DFT results

| compound | space group | system | method | max. atomic spin moment ms [μB] | experimental value |
|---|---|---|---|---|---|
| cubic Cs2CrF6 | Fm-3m | (110) face, 12.6 Å film | N12-SX | 1.806 | - |
| rhombohedral RbGdO2 | R-3m | (11-20) face, 5.3 Å film | DFT (LDA) | 6.822 | - |
| RaCuB2O5 | C2 | - | DFT-r2SCAN | 0.678 | - |
| rhombohedral Cs4CdNi3F12 | R-3m | - | vdW-DF-C09 | 1.640 | - |
| tetragonal Ba2SrFeO6 | I4/m | (100) face, 8.8 Å film | DFT-HSE06 | 2.821 | - |
| trigonal NbV2Sn2S10 | P-3m1 | - | HSEsol | 1.185 | - |
| CoTiO3 | R-3 | - | PBEsol+U | 2.734 | ordered moment 3.08 μB (for Co, at 1.5 K, by neutron diffraction, on a powder) |
| trigonal CaMgGe | P31m | neutral germanium vacancy (V(Ge)) (next to 3 Ca and 6 Mg), 27-atom cell | BLYP | 0.000 | - |